Calculated properties

At the rev-vdW-DF2 level, TlGaSSe (space group P6$_{3}$mc, hexagonal) (ε_[11-20] = +2.4%, uniaxial) shows a volume of 26.5 Å³/atom.
According to PBEsol, CdHg3Zn3S7 (space group R3m) has a median energy of the optical transitions of 4.506 eV.
According to HSE06, CaIn$_{2}$Te$_{4}$ (calcium indium telluride) (space group I422, tetragonal) has a lattice constant a of 8.234 Å, a lattice constant c of 7.076 Å, a density of 5.401 g/cm³, a mean distance to the nearest neighbour of 2.905 Å, a shortest distance from In to its first shell of neighbours of 2.808 Å and a longest distance from In to its first shell of neighbours of 2.808 Å.
According to HSE06, Cd$_{6}$S$_{3}$SeTe$_{2}$ (space group Cm, monoclinic) has a calculated band gap of 1.19 eV.
According to MS-PBEl, PdAuIn4 (space group P4/mmm) has a formation energy of -0.38 eV/atom.
At the PBEsol level, the Fe-Ni-Ga-Sn compound Fe$_{4}$Ni$_{2}$GaSn (space group P-4m2, tetragonal) shows a density of states within about 0.2 eV of the Fermi level of 0.697 states/eV per atom, a spin polarisation near the Fermi level of -33.51 % and a largest spin moment on one atom of 2.653 μB.
According to MS-B86bl, the Ta-Ti compound TaTi$_{2}$ (space group Fd-3m, cubic) has a magnetic moment of 0.70 μB/atom.
At the r2SCAN+rVV10 level, montroydite (HgO) (ε_[100] = -1.5%, uniaxial) shows a calculated band gap of 1.39 eV. In experiments on unstrained HgO (Pnma), the band gap is 2.21 eV (300 K).
According to LDA, ordered Mg$_{0.5}$Zn$_{0.5}$S$_{0.5}$Se$_{0.5}$ (space group Pm, monoclinic) ((001) biaxial strain, ε = +1.6%) has a calculated smallest direct gap of 1.960 eV.
According to PET-OMat-S (machine-learned potential), TiCu2Al (space group P4/mmm) (remark: without LO-TO splitting) has a highest zone-center phonon of 277 cm-1.
According to r2SCAN, MgHgZnSe$_{3}$ (magnesium mercury zinc selenide) (space group Imm2, orthorhombic) has an electron effective mass of 0.11 m_e.
At the LAK level, Hf3ZrO8 (space group I-42m) (+2% biaxial strain in the (001) plane) shows a calculated smallest direct gap of 4.865 eV.
According to HSE06, Ba2BiBr (space group R-3m) (on the lattice of Ba2BiI) has an elastic constant C33 of 20.62 GPa, an elastic constant C44 of 5.25 GPa, a Poisson's ratio (Hill average) of 0.284, a longitudinal speed of sound in a polycrystal of 2.187 km/s, a transverse speed of sound in a polycrystal of 1.202 km/s and an elastic Debye temperature of 110.2 K.
According to AFQMC, COSe (space group R3m, rhombohedral) has a cohesive energy of 4.625 eV/atom.
According to PET-OMat-S (machine-learned potential), the Pt-Li compound Pt$_{5}$Li (space group P4/mmm, tetragonal) (cell parameters taken from Pt$_{5}$Cu) has an elastic constant C44 of 66.08 GPa, a Poisson's ratio (Hill average) of 0.327, a longitudinal speed of sound in a polycrystal of 3.139 km/s, a transverse speed of sound in a polycrystal of 1.593 km/s and an elastic Debye temperature of 215.6 K.
At the r2SCAN+rVV10 level, the Ta-W-V compound TaW$_{4}$V$_{4}$ (space group I4/mmm, tetragonal) shows a volume of 14.8 Å³/atom.
According to MS1, Zr$_{2}$PdSi$_{2}$ (zirconium palladium silicide) (space group Immm, orthorhombic) (remark: doubtful: the average over energy may be far from the value at the Fermi level itself, and can even change the other way) has a density of states within about 0.2 eV of the Fermi level of 0.565 states/eV per atom.
At the r2SCAN level, TlLi$_{2}$BiCl$_{6}$ (thallium lithium bismuth chloride) (space group R-3, rhombohedral) (P = 0.5 GPa) shows an electron effective mass of 0.83 m_e.
According to HSE06, PtTiGeSi (space group P4mm) has a formation energy of -0.48 eV/atom.
At the r2SCAN+D3(BJ) level, C$_{3}$H$_{6}$N$_{8}$O$_{6}$ (space group P-1, triclinic) (P = 1 GPa) shows a lowest optical phonon at the zone centre (negative if imaginary) of 40.70 cm⁻¹.
At the r2SCAN+D3(BJ) level, CF$_{2}$OS (space group P2$_{1}$/c, monoclinic) ((010) biaxial strain, ε = -2.25%) shows an energy relative to the unstrained cell of 1.215 meV/atom and a mean in-plane stress, positive in tension of -0.615 GPa.
According to HSE06, Ge2SnS3 (space group P-3m1) (remark: doubtful: it includes the strain energy of another functional's geometry) has a formation energy of -0.17 eV/atom.
According to PBEsol, L12 FePd3 (space group Pm-3m) (spins ferromagnetic) has a volume of 14.0 Å³/atom.
At the HSE06+D3(BJ) level, CH7N7O4 (space group Pc) (+2.4% biaxial strain in the (001) plane) (remark: doubtful) shows a hole mass (harmonic mean over directions) of 5.105 m_e.
According to r2SCAN, GeSc$_{2}$S$_{2}$Te$_{2}$ (space group Pmm2, orthorhombic) has a volume of 25.3 Å³/atom.
At the MACE-MPA-0 (machine-learned potential) level, LaZrPt$_{2}$Ge$_{2}$ (lanthanum zirconium platinum germanide) (space group P-3m1, trigonal) shows a volume of 20.6 Å³/atom.
At the PBEsol level, LiBi$_{2}$NbO$_{6}$ (lithium bismuth niobium oxide) (space group R3, rhombohedral) (remark: doubtful) shows an electron effective mass of 0.96 m_e.
According to PET-MAD-S 1.6 (machine-learned potential), V$_{2}$ZrTaW$_{4}$Si$_{4}$ (space group Amm2, orthorhombic) has a formation energy of -0.38 eV/atom.
At the optB88-vdW level, PtS$_{2}$F$_{2}$ (space group C2/m, monoclinic) (P = 1.5 GPa) shows a volume of 18.1 Å³/atom.
According to r2SCAN, Rb$_{2}$ZrBr$_{5}$Cl (space group I4mm, tetragonal) has a formation energy of -2.04 eV/atom.
At the BEEF-vdW level, HgInGa4S8 (space group P-42m) shows a formation energy of -0.58 eV/atom.
According to mBJ, α-MnSO$_{4}$ has a largest spin moment on one atom of 4.628 μB. In the lab, it shows an ordered moment of 4.8 μB (for Mn, 4.2 K, neutron powder diffraction).